First-principles data

Task: estimate the GGA-PBE result for Ga2Al2Sb3As in Fmm2, #42.
Answer: theoretical density 4.633 g/cm^3, mean nearest-neighbour (NN) spacing 2.580 Å, a 8.632 Å, b lattice parameter 8.638 Å, c lattice constant 12.18 Å and average distance from Sb to its 4 nearest neighbors 2.685 Å

Q: What does GGA-PBE give for Sr2TiNbO6 in Fm-3m, #225?
A: The theoretical density is 5.335 g/cm^3, the mean nearest-neighbour (NN) spacing is 2.161 Å, the a is 8.005 Å, the average distance from Nb to its 6 nearest neighbors is 2.011 Å and the average distance from Ti to its 6 nearest neighbors is 1.992 Å.

Task: estimate the r²SCAN result for LaPt5 in P6/mmm, #191.
Answer: theoretical density 16.50 g/cm^3, mean nearest-neighbour (NN) spacing 2.774 Å, a 5.421 Å, c lattice constant 4.406 Å and average distance from Pt to its 6 nearest neighbors 2.704 Å
Experimentally, LaPt5 (P6/mmm) has a = 5.39, c = 4.38 Å (quoted from Pearson's handbooks).

Task: estimate the GGA-PBE result for FeNi2B3 in C2/m, #12.
Answer: theoretical density 7.111 g/cm^3, mean nearest-neighbour (NN) spacing 1.957 Å, a 7.349 Å, b lattice parameter 2.889 Å, c lattice constant 9.049 Å and conventional unit cell angle β 90.01 °